Simulation summary

PET-MAD-S 1.6 (machine-learned potential) gives As₂BeGe (R3m, #160) a heat of formation of -0.19 eV atom⁻¹.
HSE06@PBE predicts that an atomically thin sheet of ordered W₀.₅Mo₀.₅Se₂ (+2.4% uniaxial strain along the shortest lattice vector, other dimensions fixed) has a calculated energy band gap of 1.98 eV.
LDA gives NiTe₂Zr₆ (P6̄2m, #189) (+3.6% (0001) biaxial strain, out-of-plane dimension fixed) a calculated energy band gap of 0.00 eV.
PBE predicts that CdZn2Te3 (I-4m2) (+1.5% shear strain between [001] and [110]) (remark: without LO-TO splitting) has a top zone-centre optical mode of 176 1/cm.
As measured, SrHfO3 (orthorhombic perovskite, Pnma) has a density of 7.6 g/cm³. PBEsol gives strontium hafnate (R3m, #160) a density of 7.585 g/cm^3, an average nearest-neighbor distance of 2.183 Å, a lattice parameter a of 5.790 Å, a c lattice constant of 7.106 Å and a shortest Hf nearest-neighbor distance of 2.035 Å.
PBEsol gives ordered CoGe₀.₁₂₅Si₀.₈₇₅ (R3, #146) (shear strain of +5.4% between the [0001] and [11̄00] directions) an average nearest-neighbor distance of 2.284 Å, a minimum first-shell distance around Ge of 2.317 Å and a longest Ge bond length in the first coordination shell of 2.783 Å.
PW91 predicts that an atomically thin sheet of niobium diselenide (uniaxially strained in-plane by +0.5%, normal to a shortest lattice vector) has a density of states within about 0.2 eV of the Fermi energy of 0.918 states/eV per atom.
Experiment gives unstrained Cu2ZnSnSe4 (I-42m) a volume of 22.93 Å³/atom (diffraction). PBE gives Cu2ZnSnSe4 (I-42m) (+1% biaxial strain in the (100) plane) an average volume per atom of 24.1 Å3/atom.
PBEsol predicts that Hf3NiSi4 (Pm) has an average volume per atom of 15.8 Å3/atom.
LDA gives ordered PbS₀.₅Te₀.₅ (C2/m, #12) (C2/m ordering) (remark: doubtful: it includes the strain energy of another functional's geometry) a heat of formation of -0.44 eV atom⁻¹.
PBE gives Ca5ZnO6 (P-6m2) (+1.5% biaxial strain in the (0001) plane) a CBM effective mass of 0.49 m_0.
PBE+U gives Al₈Co₃MgO₁₆ (P4̄m2, #115) an average volume per atom of 9.8 Å3/atom.
Measurements on Co (Fm-3m) find a volume of 11.17 Å³/atom (diffraction). rSCAN predicts that Co (Fm-3m) has an average volume per atom of 10.8 Å3/atom.
RPBE gives Ge₄Ni₃Pt (P4/mmm, #123) (under 10 GPa pressure) an average volume per atom of 13.5 Å3/atom.
r2SCAN predicts that a sheet of SnPtSe4 has a calculated energy band gap of 1.08 eV.
rev-vdW-DF2 predicts that GeSb₂Sc₂Te₇ (P3m1, #156) has an average volume per atom of 30.3 Å3/atom.
PBEsol gives ordered AlAs₀.₅Sb₀.₅ (R3m, #160) (biaxially strained by +2% in the (112̄0) plane) (remark: doubtful: the gap is so narrow that the bands may be crossed or inverted) a calculated energy band gap of 0.07 eV.
PBE predicts that an atomically thin sheet of B₂NP (uniaxial ε = -1.6% along the shortest lattice translation) (remark: doubtful: the differences between the cells may be largely numerical noise or rounding) has a CBM effective mass of 0.56 m_0.
r2SCAN predicts that BaGe2V2O8 (P-3m1) has a highest spin magnetic moment among all atomic sites of 1.810 μB.
PBEsol predicts that Br₆Cs₃Y (Fm3̄m, #225) (under 1.5 GPa pressure) has a calculated energy band gap of 4.23 eV.
In the lab, AlP (F-43m) shows a smallest direct gap of 3.62 eV (experimental value from Madelung's handbook). revPBE+D3(BJ) predicts that wurtzite aluminium phosphide (P6₃mc, #186) has a calculated minimum direct band gap of 2.390 eV.
In experiments on GaP0.5As0.5 (alloy, F-43m), the band gap is 2.05 eV. B3LYP predicts that ordered GaP₀.₅As₀.₅ (P3m1, #156) has a calculated energy band gap of 1.72 eV.
PBEsol gives ordered In₀.₅Al₀.₅As₀.₅Sb₀.₅ (Pmm2, #25) (biaxially strained by +0.5% in the (001) plane) an average volume per atom of 29.3 Å3/atom.
When Ge (Fd-3m) is measured, the volume is 22.64 Å³/atom (298 K, diffraction). PBE gives hexagonal-diamond germanium an average volume per atom of 24.0 Å3/atom.
rSCAN gives ReS₃SeW (P3m1, #156) a density of states within about 0.2 eV of the Fermi energy of 0.356 states/eV per atom, a spin polarisation in the vicinity of the Fermi level of 62.04 % and a highest spin magnetic moment among all atomic sites of 0.678 μB.
GFN1-xTB (tight binding) predicts that TaW₆ (Fmmm, #69) (biaxially strained by -1% in the (010) plane) has a strain energy per atom of 6.931 meV/atom and a mean in-plane stress σ∥ (positive = tensile) of -6.772 GPa.
PBE predicts that HfO₅W (Pm, #6) (remark: doubtful: it includes the strain energy of another functional's geometry) has a heat of formation of -2.62 eV atom⁻¹.
PBE predicts that AlCCrHf (P6₃mc, #186) (using the TiCrAlC cell parameters) has a calculated energy band gap of 0.00 eV.
PBE0 predicts that Ba₂O₆PbTi (P4mm, #99) has a calculated energy band gap of 3.15 eV.
PBEsol gives ordered GeS₀.₅Te₀.₅ (R3̄m, #166) an average volume per atom of 22.2 Å3/atom.
PBE+D3(BJ) predicts that ordered GaSe₀.₅S₀.₅ (P6̄m2, #187) has a wavenumber of the lowest-lying optical phonon at the Brillouin zone centre (negative if imaginary) of 20.78 1/cm.
Measurements on AlGaO3 (alloy, R-3c) find a band gap of 6.45 eV (film, XPS energy-loss onset). HSE06@PBE gives AlGaO₃ (R3c, #161) a calculated energy band gap of 5.69 eV.